Simulation summary

wolframite-type gallium tantalate, point defect Re_Ta, 1 in 4; HSE06; calculated widest gap in the density of states around E_F: 1.883 eV; calculated HOMO-LUMO energy gap ΔE_HL: 1.883 eV; net μ_spin per cell: 2 μB; max. atomic spin moment m_s: 1.053 μB [measured: undoped GaTaO4 (P2/c): band gap 4.61 eV (powder, diffuse reflectance)]
monoclinic Pb3Sn2Se4Te (space group No. 8), point defect Pb_Sn^0 (next to 6 Se), 30-atom cell, from the pure elements; WC (remark: doubtful: it includes the strain energy of another functional's geometry); energy of formation: -0.24 eV
monoclinic MnPd2Al4 (space group No. 12); r²SCAN+SOC; net spin moment: 0.51 Bohr magnetons per atom
monoclinic RbCo3O6 (space group No. 12); PET-OMat-S (machine-learned potential); cell volume per atom: 14.4 Å3/atom
CaRu2C2 (space group I4/mmm), (100) surface, 3.8 Å film; GGA-PBEsol; surface energy γ: 1.63 J m⁻²
TaNb3Ni4Pt4 (space group Pmm2); MS-PBEl (remark: doubtful: it includes the strain energy of another functional's geometry); heat of formation: -0.52 eV/atom
Pb4SnS5 (space group I4/m), (100) surface, 18.6 Å film; HSE06; avg. NN distance r_NN: 2.686 Å; z_max − z_min of the slab's atomic positions: 17.81 Å; minimum atomic pair distance r_min: 2.560 Å
orthorhombic Pt4Sn (space group No. 74), (001) surface plane, 14.7 Å film; r²SCAN; electron work function: 5.03 eV
tetragonal PdCuZnAl (space group No. 99), (110) surface plane, 6.4 Å film; GGA-PBEsol (remark: doubtful); near-Fermi-level density of states (DOS, window half-width ≈ 0.2 eV): 0.396 states/eV per atom
D88 Zr5Si3, point defect Cd_Zr (15-fold site), 1 in 20; HSE06; substitutional energy: 2.10 eV
orthorhombic Y2Pt5Cu5 (space group No. 47), point defect Cu_Y^0 (18-fold site), 24-atom cell; LDA; near-Fermi-level density of states (DOS, window half-width ≈ 0.4 eV): 0.456 states/eV per atom
trigonal ordered Rb0.5K2.5As (space group No. 156), point defect Cu_i^0, 24-atom cell, from the pure elements; HSE06 (remark: doubtful: it includes the strain energy of another functional's geometry); energy of formation: 1.38 eV
NiAs-type titanium monoselenide, point defect Ni_Ti, 1 in 18; GGA-PBEsol; substitutional energy: 2.27 eV
tetragonal FePt4 (space group No. 87), (110) surface plane, 13.0 Å film; GGA-PBEsol; calculated electronic band gap: 0.00 eV
rhombohedral cadmium iodide (space group No. 166); HSE06+D3; lattice constant a: 4.274 Å; lattice parameter c: 105.8 Å; density: 5.451 g/cm³; avg. NN distance r_NN: 3.001 Å; mean interlayer distance: 7.051 Å [measured: a = 4.24, c = 102.53 Å (diffraction); CdI2 (α (C6), P-3m1): density 5.67 g/cm³]
TaSn, (001)-cut slab, about 11 Å thick, with Ge for the outermost Sn; TM; near-Fermi-level density of states (DOS, window half-width ≈ 0.2 eV): 0.502 states/eV per atom
tetragonal MoNi2Al (space group No. 123), (110) surface plane, 3.8 Å film; LDA (remark: doubtful: it includes the strain energy of another functional's geometry); surface energy γ: 2.31 J m⁻²
tetragonal PrSF (space group No. 129); GGA-PBEsol; max. atomic spin moment m_s: 1.926 μB
trigonal ordered Hf0.5Ti4.5Ge3 (space group No. 149), point defect V_Ti^0 (site 4 of 4), 32-atom cell, from the pure elements; optB86b-vdW (remark: doubtful: it includes the strain energy of another functional's geometry); energy of formation: 2.26 eV
monoclinic Hf2InTe4 (space group No. 10), point defect V_Te^0 (5-fold site), 28-atom cell, from the pure elements; PET-OMAD-S (machine-learned potential); energy of formation: 2.23 eV
MgSc3In2, (110)-cut slab, about 8 Å thick, with Tl for the outermost In; HSE06; calculated electronic band gap: 0.00 eV
Nb4TaAlMo2 (space group P4/mmm); r²SCAN; density: 9.349 g/cm³; avg. NN distance r_NN: 2.806 Å; mean separation ⟨d⟩ between aluminum and its 8 closest neighbors: 2.826 Å; mean separation ⟨d⟩ between tantalum and its 8 closest neighbors: 2.800 Å
trigonal Y2Ge (space group No. 157), point defect Al_Ge (site 2 of 2), 1 in 9; MS-PBEl; near-Fermi-level density of states (DOS, window half-width ≈ 0.4 eV): 1.167 states/eV per atom
hexagonal ordered BaZnSi0.5Sn0.5 (space group No. 187); GGA-PBEsol; bulk elastic modulus: 44 GPa